Computed values

1. hexagonal diamond tin in P63/mmc, (0001) surface plane, hydrogen-terminated film, 7.7 Å thick: PBE (remark: doubtful: the gap is so narrow that the bands may be crossed or inverted) calculated direct band gap 0.086 eV [observed: bulk Sn (α (gray tin), Fd-3m): band gap 0.0 eV (zero-gap)]
2. monoclinic zirconium disulfide (ZrS2) in P21/c, (001) surface plane, film thickness 12.4 Å: HSE06@PBE calculated direct band gap 2.185 eV
3. WMoO6 in Pm, sheet, 1 layer: HSE06@PBE calculated direct band gap 3.709 eV
4. chalcopyrite zinc germanium phosphide in I-42d, (110) surface plane, film thickness 7.8 Å: r²SCAN+D3(BJ) calculated direct band gap 1.257 eV [observed: bulk ZnGeP2 (chalcopyrite, I-42d): smallest direct gap 2.37 eV (298 K)]
5. stishovite (silica) in P42/mnm: HSE06 calculated direct band gap 6.896 eV [observed: optical gap 8.75 eV (single crystal, 290 K, optical absorption threshold)]
6. trigonal AsGaInP in P3m1, (11-20) surface plane, film thickness 6.2 Å: PBE calculated direct band gap 1.403 eV
7. trigonal ordered Sn0.25Si0.75 in P3m1, (11-20) surface plane, hydrogen-terminated film, 4.0 Å thick: HSEsol calculated direct band gap 3.776 eV
8. rhombohedral ordered InP0.8As0.2 in R3m, (11-20) surface plane, film thickness 8.5 Å: PBE0+D3(BJ)-ATM calculated direct band gap 2.396 eV
9. trigonal platinum disulfide (PtS2) in P-3m1, freestanding sheet, 5-layer: LDA calculated direct band gap 0.838 eV
10. tetragonal BrO2PbSb in I4mm, (100) surface plane, film thickness 7.9 Å: HSE06@PBE calculated direct band gap 2.879 eV [observed: bulk BrO2PbSb (alloy, I4/mmm): band gap 2.67 eV (UV/Vis diffuse reflectance)]
11. Ge3Si in P-4m2: r²SCAN calculated direct band gap 0.744 eV
12. baddeleyite (zirconia), (010) surface plane, film thickness 10.5 Å: LDA calculated direct band gap 2.114 eV [observed: bulk ZrO2 (monoclinic, P21/c): smallest direct gap 5.3 eV (electron energy loss spectroscopy)]